Q: What does GGA-PBE give for cubic CsPbBr3 (Pm-3m) (+3.6% shear strain between [110] and [001])?
A: The energy relative to the unstrained structure is 0.728 meV atom⁻¹ and the shear stress is 0.159 GPa.

Task: estimate the GGA-PBEsol result for HgGaAl4Se8 (F-43m).
Answer: E_form -0.7 eV atom⁻¹

Task: estimate the LDA result for CrMoN2 (R-3m) (remark: not the ground state; doubtful: it includes the strain energy of another functional's geometry).
Answer: E_form -0.8 eV atom⁻¹

Q: What does HSE give for beta-zinc pyrophosphate (C2/m)?
A: The computed energy gap is 5.5 eV.

Q: What does GGA-PBEsol give for Hf3Ni2Si3 (Cmcm)?
A: The electronic density of states near the Fermi level (within about 0.4 eV) is 0.487 states/eV per atom.

Q: What does GGA-PBEsol give for FeNi (R-3m)?
A: The volume per atom is 11 Å³/atom.
Measurements on FeNi (P4/mmm) find a volume of 11.49 Å³/atom (diffraction).

Q: What does MACE-MPA-0+D3(BJ) (machine-learned potential) give for KLaHf2O6 (I-42m) (+3% uniaxial strain along [001], other dimensions held)?
A: The frequency of the lowest Γ-point optical mode (negative values denote imaginary frequencies) is -85.51 cm⁻¹.

Task: estimate the HSEsol result for stannite copper manganese tin sulfide (I-42m) (-0.75% biaxial strain parallel to (001)).
Answer: maximum spin magnetic moment on a single atom 4.141 Bohr magnetons
When Cu2MnSnS4 (I-42m) is measured, the ordered moment is 4.28 μB (for Mn, at 2 K, by neutron diffraction, on a single crystal).

Task: estimate the vdW-DF-C09 result for AgGaSeTe (P4/mmm) (remark: doubtful: it includes the strain energy of another functional's geometry).
Answer: E_form -0.2 eV atom⁻¹

Q: What does MACE-MPA-0 (machine-learned potential) give for PbBiFeTiO6 (Imm2) (-1.5% biaxial strain in the (100) plane)?
A: The energy relative to the unstrained structure is 3.405 meV atom⁻¹ and the ⟨σ∥⟩ (tension positive) is -2.562 GPa.

Task: estimate the PET-OMAD-S (machine-learned potential) result for Ba3ZrTi2O9 (P4/mmm) (-2.4% biaxial strain parallel to (001)).
Answer: volume per atom 13 Å³/atom

Task: estimate the PBE+D4 result for CdZnO2 (P3m1).
Answer: bulk modulus 108 GPa

Q: What does SevenNet-l3i5 (machine-learned potential) give for L12 ScGa3 (Pm-3m) (on the lattice of ScAl3) (remark: without LO-TO splitting)?
A: The maximum zone-center phonon frequency (no LO-TO splitting) is 200 cm⁻¹.

Q: What does PBE+D3 give for Al2AsSb (P3m1)?
A: The computed minimum direct band gap is 0.313 eV.

Task: estimate the r²SCAN result for B2NAs (P3m1) (constrained to the B2NP lattice).
Answer: electronic density of states near the Fermi level (within about 0.2 eV) 0.197 states/eV per atom

Task: estimate the PET-OMAD-S (machine-learned potential) result for GaAlNP (P3m1).
Answer: second-order elastic constant C44 42.88 GPa